DFT results

1. ordered NaMg₀.₅Zn₀.₅As in P4̄m2, No. 115, +2% biaxial strain in the (001) plane, other dimensions held: DFT-LDA energy relative to the unstrained cell 5.452 meV/atom, mean in-plane stress, positive in tension 2.033 GPa
2. Nd₂Co₇C₃ in P6/mmm, No. 191: GGA-PBE lattice constant a 5.061 Å, lattice constant c 12.55 Å
3. Ti2Sn2S5Te3 in Pm, +1.2% biaxial strain in the (001) plane: DFT-LDA density of states within about 0.4 eV of the Fermi level 0.388 states/eV per atom
4. PbCl2 in Fm-3m, -1.5% uniaxial strain along [110]: HSE06 hybrid DFT calculated band gap 4.34 eV; vs measured: PbCl2 (Pnma): band gap 4.86 eV (probably a direct gap, at an unstated temperature, from optical spectra, on microcrystals embedded in NaCl)
5. beta-tridymite SiO2 in P63/mmc, at 2 GPa: GGA-PBE volume 17.1 Å³ per atom; vs measured: SiO2 (P63/mmc) at ambient pressure: volume 15.23 Å³/atom (diffraction)
6. HfZr2TaSi4 in Pmm2: PET-OMat-S (machine-learned potential) (remark: without LO-TO splitting) highest zone-center phonon 372 cm⁻¹
7. ordered Sn₀.₁₂₅Si₀.₃₇₅Ge₀.₅ in Amm2, No. 38, +2.4% shear strain between [100] and [001]: DFT-LDA energy relative to the unstrained cell 2.187 meV/atom, shear stress 1.295 GPa
8. FePd₂Pt in Pmmm, No. 47: AM05 (remark: doubtful: it includes the strain energy of another functional's geometry) formation energy -0.06 eV per atom